Computed values

## BaAgCuSe2 (Cmme)
HSE12+SOC results
calculated lowest direct bandgap: 2.585 eV
m<sub>h</sub>* (harmonic average over directions): 0.478 m_0

## intermetallic Ti<sub>2</sub>Nb<sub>2</sub>IrCu (P4/mmm, No. 123)
PET-MAD-S 1.6 (machine-learned potential) results
remark: without LO-TO splitting
highest phonon wavenumber at q = 0 (without LO–TO splitting): 301 cm⁻¹

## O<sub>8</sub>Si<sub>3</sub>Sr<sub>2</sub> (C2/m, No. 12)
MACE-MPA-0 (machine-learned potential) results
volume: 11.7 Å^3/atom

## monoclinic niobium ditelluride
PBEsol results
volume: 25.1 Å^3/atom
experiment: volume 26.20 Å³/atom (diffraction)

## Bi<sub>4</sub>SSc<sub>6</sub>Se (C2, No. 5)
PET-MAD-S 1.6 (machine-learned potential) results
volume: 24.4 Å^3/atom

## GeI<sub>2</sub>La<sub>2</sub> (R-3m, No. 166), at 2 GPa
PET-OMat-S+D3(BJ) (machine-learned potential) results
volume: 34.0 Å^3/atom
experiment: GeI2La2 (R-3m) at ambient pressure: volume 37.51 Å³/atom (diffraction)

## C<sub>3</sub>H<sub>7</sub>NO<sub>2</sub> (P-1, No. 2), at 1 GPa
r2SCAN+D3(BJ)-ATM results
remark: doubtful
m<sub>h</sub>* (harmonic average over directions): 3.886 m_0

## C<sub>4</sub>H<sub>6</sub>Te<sub>2</sub> (Fdd2, No. 43)
r2SCAN+D3(BJ) results
remark: doubtful
m<sub>h</sub>* (harmonic average over directions): 2.891 m_0

## intermetallic YFeCd<sub>5</sub> (P4/mmm, No. 123), +1.6% biaxial strain in the (110) plane, other dimensions held
HSE12 results
remark: not the ground state
magnetization M: 0.00 μ_B/atom

## carbon dioxide (CO<sub>2</sub>) (Pnma, No. 62)
rVV10 results
remark: without LO-TO splitting
highest phonon wavenumber at q = 0 (without LO–TO splitting): 2320 cm⁻¹
experiment: CO2 (alpha-CO2 (cubic), Pa-3): highest zone-centre phonon 2344 cm⁻¹ (film, 65 K, infrared transmission spectroscopy)

## intermetallic FeRhPd<sub>2</sub> (P4/mmm, No. 123)
TPSS results
remark: doubtful: it includes the strain energy of another functional's geometry
formation enthalpy: -0.03 eV per atom

## C<sub>18</sub>H<sub>4</sub>Cl<sub>4</sub>As<sub>4</sub>S<sub>4</sub> (P-1, No. 2), -1.5% uniaxial strain along [001]
HSE12s+SOC results
calculated energy gap: 1.43 eV

## UCuGa (P63/mmc)
SevenNet-0 (machine-learned potential) results
volume: 17.6 Å^3/atom

## InN<sub>2</sub>STi<sub>4</sub> (P-6m2, No. 187)
PBEsol results
lowest zone-center optical phonon frequency (negative if imaginary): 81.13 cm⁻¹

## MgPb<sub>3</sub>S<sub>3</sub>Se (Pmmm, No. 47)
r2SCAN results
volume: 25.4 Å^3/atom

## AsB<sub>2</sub>P (I-42d, No. 122), -0.8% uniaxial strain along [001]
PBEsol results
m<sub>h</sub>* (harmonic average over directions): 0.262 m_0
strain energy E<sub>s</sub>: 0.787 meV atom⁻¹
σ<sub>uniaxial</sub> (tensile > 0): -2.230 GPa